crystal; symmetry; system; theory; remark; result; observed
cubic WNaCs2F6; Fm-3m; -; DFT-r2SCAN; -; electronic DOS in a window of about ±0.2 eV centered on the Fermi energy 1.629 states/eV per atom; -
rhombohedral Sn2Si3C4Ge; R3m; at 6 GPa; OFR2; -; electronic DOS in a window of about ±0.2 eV centered on the Fermi energy 0.112 states/eV per atom; -
CaF2-type cobalt disilicide; -; -; DFT-PBEsol; -; "electronic DOS in a window of about ±0.2 eV centered on the Fermi energy 0.343 states/eV per atom; average Fermi velocity 7.513 10⁵ m/s; direction-averaged ωp 6.465 eV; direction-averaged resistivity scaling figure of merit (ρ0λ) 9.210 10⁻¹⁶ Ω m²"; plasma energy 5.8 eV (optical)
tetragonal Au4Cr; I4/m; -; DFT-PBEsol; not the ground state; "electronic DOS in a window of about ±0.2 eV centered on the Fermi energy 0.536 states/eV per atom; spin polarization near EF 37.08 %; maximum atom-resolved spin moment 3.490 Bohr magnetons"; ordered moment 3.2 μB (Au4X structure, for Cr, literature magnetic measurement)